In experiments on unstrained TiO2 (anatase, I41/amd), the band gap is 3.2 eV. TiO2 (P3221) (+1.6% biaxial strain in the (0001) plane) was studied in GFN1-xTB (tight binding), where its calculated band-gap energy equals 3.1 eV.
B1 AgCl (uniaxial ε_[110] = +1.5%, ε⊥ = 0) was studied in PBEsol+D3, where its strain energy per atom equals 0.873 meV atom⁻¹ and its uniaxial stress (+ tensile, − compressive) equals 1.141 GPa.
orthorhombic NaBF₄ (ε_biax = +1% in the (001) plane) was studied in DFT (LDA), where its strain energy per atom equals 0.695 meV atom⁻¹ and its average in-plane stress (σxx + σyy)/2 (tensile > 0) equals 1.022 GPa.
Within PET-OMAD-S (machine-learned potential), δ-Ni₃Sb (-2% axial strain in the [001] direction) is found to have a strain energy per atom of 2.393 meV atom⁻¹ and a uniaxial stress (+ tensile, − compressive) of -2.997 GPa.
BaGa₂HfO₆ (I-42m, tetragonal) was studied in DFT-PBEsol, where its calculated minimum vertical band gap equals 2.705 eV.
Tl₂Ga₂SeTe₃ (Fmm2, orthorhombic) (-1.5% axial strain in the [100] direction) was studied in DFT-PBEsol, where its longest Tl–neighbour distance in the first coordination sphere equals 3.509 Å and its average transverse strain equals 0.436 %.
When unstrained CdSnO3 (perovskite type, Pnma) is measured, the density is 7.615 g/cm³ (X-ray cell volume). Within DFT-PBEsol, CdSnO₃ (C2/m, monoclinic) (ε_biax = +2.4% in the (100) plane) is found to have an a-axis length of 11.82 Å, a b lattice parameter of 3.335 Å, a c of 7.515 Å, a mass density of 6.547 g cm⁻³, an average distance from each atom to its closest neighbor of 2.063 Å and a min. O–1NN distance of 2.012 Å.
Within DFT (LDA), Ag9InSnBi (P3m1) (+2% biaxial strain in the (0001) plane) is found to have a calculated band-gap energy of 0.0 eV.
SnSi2 (Fm-3m) was studied in GFN1-xTB (tight binding), where its atomic volume equals 22 Å³/atom.
Within DFT-PBEsol, CsRbSCl6 (P4/nmm) is found to have an E_form of -1.1 eV atom⁻¹.
Ga2NP (P-6m2) was studied in DFT-r2SCAN (remark: doubtful: it includes the strain energy of another functional's geometry), where its E_form equals 0.3 eV atom⁻¹.
Li2BiNbO6 (Fm-3m) was studied in revTPSS, where its average electron effective mass equals 0.26 m_e.
Within DFT-PBE, 1T-PdTe₂ (ε_biax = +1% in the (0001) plane) is found to have a relative change in the (0001) interplanar spacing of -1.105 %.
Zr2O3S (Pmm2) (-2% biaxial strain in the (001) plane) was studied in DFT-PBE, where its a-axis length equals 3.877 Å, its b lattice parameter equals 7.101 Å, its c equals 7.289 Å, its mass density equals 4.344 g cm⁻³, its average distance from each atom to its closest neighbor equals 2.088 Å and its min. S–1NN distance equals 2.568 Å.
Experimentally, ZnF2 (P42/mnm) has a volume of 11.56 Å³/atom (293 K, diffraction). Within DFT-PBEsol, ZnF₂ (P6₂22, hexagonal) is found to have an atomic volume of 23 Å³/atom.
Measurements on unstrained MoN (P63mc) find a volume of 10.01 Å³/atom (diffraction). Within DFT-r2SCAN, delta2-MoN (ε_biax = +1.5% in the (0001) plane) is found to have an atomic volume of 10 Å³/atom.
BiSb (F-43m, cubic) was studied in DFT-PBEsol, where its density of states within about 0.2 eV of the Fermi energy equals 0.499 states/eV per atom.
La4Ni3O8 (I4/mmm) was studied in revPBE, where its net spin moment equals 0.1 μB per atom.
TiPtS₄ (P2/m, monoclinic) was studied in PBE+D3(BJ) (remark: doubtful: the gap is so narrow that the bands may be inverted), where its harmonic average of the effective mass of holes over crystal directions equals 0.410 m_e.
Experiment gives unstrained ZrNCl (R-3m) a smallest direct gap of 3.4 eV (at an unstated temperature, by optical absorption). beta-ZrNCl (ε_biax = -3% in the (0001) plane) was studied in DFT (LDA), where its calculated minimum vertical band gap equals 2.363 eV.
When Se (P21/c) is measured, a = 9.31, b = 8.07, c = 12.85 Å (X-ray diffraction, on the paper's own axes). When unstrained Se (β, P21/c) is measured, the density is 4.8 g/cm³. monoclinic Se (P2₁/c, monoclinic) (ε_biax = -0.5% in the (001) plane) was studied in r2SCAN+D3(BJ), where its a-axis length equals 9.242 Å, its b lattice parameter equals 8.083 Å, its c equals 12.97 Å, its mass density equals 4.334 g cm⁻³, its average distance from each atom to its closest neighbor equals 2.338 Å and its min. Se–1NN distance equals 2.335 Å.
GeSi5 (I-4m2) (-1% biaxial strain in the (110) plane) was studied in DFT-PBEsol, where its relative change in the (110) interplanar spacing equals 0.791 %.
As measured, CaPtO3 (Cmcm) has a = 3.126, b = 9.92, c = 7.351 Å (on the paper's own axes). Within DFT-PBEsol, post-perovskite CaPtO₃ is found to have a mass density of 8.334 g cm⁻³, an average distance from each atom to its closest neighbor of 2.073 Å, an a-axis length of 3.140 Å, a b lattice parameter of 9.819 Å, a c of 7.319 Å and an average of the 6 shortest interatomic distances from the Pt site of 2.030 Å.
WMo3O12 (Pm) (+0.75% uniaxial strain along [100]) was studied in rVV10, where its average electron effective mass equals 1.03 m_e.
Ru2RhPt (P3m1) was studied in revTPSS (remark: doubtful: the k-mesh, or the interpolation on it, may be too coarse), where its density of states within about 0.2 eV of the Fermi energy equals 1.205 states/eV per atom.
Within PET-OMat-S (machine-learned potential), FePtNi₂ (Pmma, orthorhombic) is found to have an atomic volume of 12 Å³/atom.
Within MACE-MPA-0 (machine-learned potential), PtNi₃In₄ (R3, rhombohedral) is found to have a bulk modulus B of 105 GPa.
HfZrTiN3 (P3m1) was studied in SevenNet-l3i5 (machine-learned potential), where its Hill-averaged shear modulus GH equals 123.8 GPa, its Young's modulus (Voigt–Reuss–Hill average) equals 319.7 GPa, its elastic constant C11 equals 399.3 GPa, its elastic constant C12 equals 167.4 GPa, its elastic constant C13 equals 189.8 GPa and its elastic constant C33 equals 407.1 GPa.
TaWB4 (P-6m2) was studied in PET-OMat-S (machine-learned potential), where its E_form equals -0.5 eV atom⁻¹.
Experiment gives H2NiO2 (P-3m1) a band gap of 3.5 eV (powder, UV-Vis diffuse reflectance edge). H₂NiO₂ (C2/m, monoclinic) was studied in LDA+U, where its calculated band-gap energy equals 2.8 eV.
As measured, SiC (4-layer polytype, P63mc) at ambient pressure has an electronic permittivity of 6.56 (in the basal plane, long-wavelength limit of Cauchy fit to measured indices). Within AM05, 4H-SiC (P6₃mc, hexagonal) (under 3 GPa pressure) is found to have a ⟨ε∞⟩ of 7.156.
A two-dimensional structure of WSSe was studied in LAK (remark: doubtful), where its ionization potential equals 6.0 eV.